Simulation summary

## CaNi4O8 in R-3m
HISS results
volume: 11.7 A^3/atom

## alpha-SnS in Pnma, at 1.5 GPa
r2SCAN results
volume: 24.2 A^3/atom
measured: SnS (Pnma) at ambient pressure: volume = 24.31 Å³/atom (diffraction)

## HfPdAl2 in P4/mmm
r2SCAN results
volume: 16.5 A^3/atom

## BaLaIn4 in #191
r2SCAN results
volume: 31.6 A^3/atom

## Rb2AcYS4 in P2/m
r2SCAN+SOC results
volume: 30.3 A^3/atom

## Zr2Ti3VO2 in #44, -2.4% [010] uniaxial strain
PBEsol results
volume: 13.8 A^3/atom

## HfSnO4 in #65, 5 GPa
r2SCAN results
volume: 12.0 A^3/atom

## zirconium oxide in #166
r2SCAN+D3(BJ) results
volume: 12.6 A^3/atom
measured: ZrO2 (P21/c): volume = 11.74 Å³/atom (diffraction)